Task: estimate the LDA result for CrMnSe2 (space group P-3m1) (at 5 GPa) (remark: not the ground state).
Answer: mean atomic volume 15.9 A^3/atom

Task: estimate the MACE-MPA-0 (machine-learned potential) result for B1 scandium(III) nitride.
Answer: mean atomic volume 11.5 A^3/atom
Experimentally, ScN (Fm-3m) has a volume of 10.94 Å³/atom (diffraction).